DFT results

With r²SCAN+rVV10, we obtain for antiperovskite Sc3PbB a modulus of elasticity in shear of 74 GPa and a modulus of elasticity of 172 GPa.

Calculations on NiFeNbO4F2 in Pm with r²SCAN+U yield a modulus of elasticity in shear of 71 GPa and a modulus of elasticity of 186 GPa.

Calculations on Y2GeI2 in R-3m, #166 with r²SCAN+D4 yield a modulus of elasticity in shear of 15 GPa and a modulus of elasticity of 38 GPa.

Calculations on PaZrTc2 in Fm-3m with r2SCAN meta-GGA yield a modulus of elasticity in shear of 40 GPa and a modulus of elasticity of 111 GPa.

With DFT-LDA, we obtain for Pt2Te3 in R-3m a modulus of elasticity in shear of 42 GPa and a modulus of elasticity of 107 GPa.

Calculations on alpha-NiMoO4 in C2/m, #12 with r²SCAN+U yield a modulus of elasticity in shear of 52 GPa and a modulus of elasticity of 138 GPa.

With r2SCAN meta-GGA, we obtain for Sc3ZnGa3 in Cmcm, #63 a modulus of elasticity in shear of 44 GPa and a modulus of elasticity of 112 GPa.

With r2SCAN meta-GGA, we obtain for MnSc2O4 in Fd-3m, #227 a modulus of elasticity in shear of 68 GPa and a modulus of elasticity of 179 GPa.

Calculations on LiCoMnO4 in Imma, #74 with r2SCAN meta-GGA yield a modulus of elasticity in shear of 81 GPa and a modulus of elasticity of 208 GPa.

With r²SCAN+rVV10, we obtain for InAlS3 in P6_1, #169 a modulus of elasticity in shear of 20 GPa and a modulus of elasticity of 50 GPa.

Calculations on TiTe5 in Cmcm, #63 with r²SCAN+D4 yield a modulus of elasticity in shear of 11 GPa and a modulus of elasticity of 28 GPa.

Calculations on Na4Cu3FeO8 in P-1 with r²SCAN+U yield a modulus of elasticity in shear of 53 GPa and a modulus of elasticity of 133 GPa.

With DFT (PBEsol), we obtain for Sr3Hg2 in P4/mbm, #127 a modulus of elasticity in shear of 10 GPa and a modulus of elasticity of 28 GPa.

Calculations on Pt5B2 in C2/c, #15 with DFT (PBEsol) yield a modulus of elasticity in shear of 38 GPa and a modulus of elasticity of 108 GPa.

With r2SCAN meta-GGA, we obtain for Cu2SnTeS2 in Imm2, #44 a modulus of elasticity in shear of 27 GPa and a modulus of elasticity of 71 GPa.

Measurements on LaNi5 (P6/mmm) find a shear modulus of 62.34 GPa (polycrystal, 0 K, resonant ultrasound) and a Young's modulus of 162.8 GPa (0 K, resonant ultrasound). Calculations on CaCu5-type LaNi5 in P6/mmm with r2SCAN meta-GGA yield a modulus of elasticity in shear of 63 GPa and a modulus of elasticity of 165 GPa.

With r2SCAN meta-GGA, we obtain for La3ScIn4 in P4/mmm, #123 a modulus of elasticity in shear of 25 GPa and a modulus of elasticity of 65 GPa.

Calculations on BaSCl in Immm with r²SCAN+rVV10 yield a modulus of elasticity in shear of 7 GPa and a modulus of elasticity of 19 GPa.

Calculations on Cs2Sb3Te6 in C2/m, #12 with r²SCAN+rVV10 yield a modulus of elasticity in shear of 11 GPa and a modulus of elasticity of 29 GPa.

With r²SCAN+rVV10, we obtain for SnP2Se6 in R3, #146 a modulus of elasticity in shear of 15 GPa and a modulus of elasticity of 37 GPa.

Calculations on Bi3AsS3 in R3m with r2SCAN meta-GGA yield a modulus of elasticity in shear of 17 GPa and a modulus of elasticity of 43 GPa.

With r2SCAN meta-GGA, we obtain for CdZn2S3 in Cc a modulus of elasticity in shear of 28 GPa and a modulus of elasticity of 74 GPa.

Calculations on Sb4Te3Se3 in P2_1/m, #11 with r²SCAN+rVV10 yield a modulus of elasticity in shear of 11 GPa and a modulus of elasticity of 29 GPa.

Calculations on Hf2SiN in P6_3/mmc, #194 with r2SCAN meta-GGA yield a modulus of elasticity in shear of 100 GPa and a modulus of elasticity of 255 GPa.